Compound, Space group, Case, Theory, Calculated band gap [eV], measured
CNNbTi, P-6m2, -, LAK, 0.00, -
CaGeIn4O8, R3m, -, HISS, 2.36, -
Al5As2P2Sb, Imm2, at a pressure of 4 GPa, HSE, 1.44, -
VZn3, P6_3/mmc, -, HSEsol, 0.00, -
Pb5S4Se, R3m, at the lattice parameters of Hg5S4Se, r²SCAN, 0.29, -
Cs2I5In2K, C2/m, -, evGW0@r2SCAN, 3.88, -
Ge2HfO8Ti, I-4, -, HSE, 4.33, -
HgNa2S4Sn, I-4, -, HSE, 2.60, -
chalcopyrite magnesium silicon nitride, -, +3% biaxial (001) strain at constant perpendicular cell length, HSE, 4.74, "unstrained MgSiN2 (wurtzite-type superstructure, orthorhombic, Pna21): band gap 5.6 eV (powder, X-ray absorption and emission spectroscopy)"
MgRhZr, P4/nmm, -, vdW-DF3-opt1, 0.00, -
2H-WS2, P63/mmc, "+1.5% biaxial strain in the (0001) plane, other dimensions held", HSE06+D3(BJ), 1.33, "WS2 (layered van der Waals crystal, P63/mmc): band gap 1.4 eV (300 K, ionic liquid-gated ambipolar transistor transfer curves)"
Ga2Al4P3Sb3, P3m1, on the lattice of Ga2Al4P3As3, HISS, 0.66, -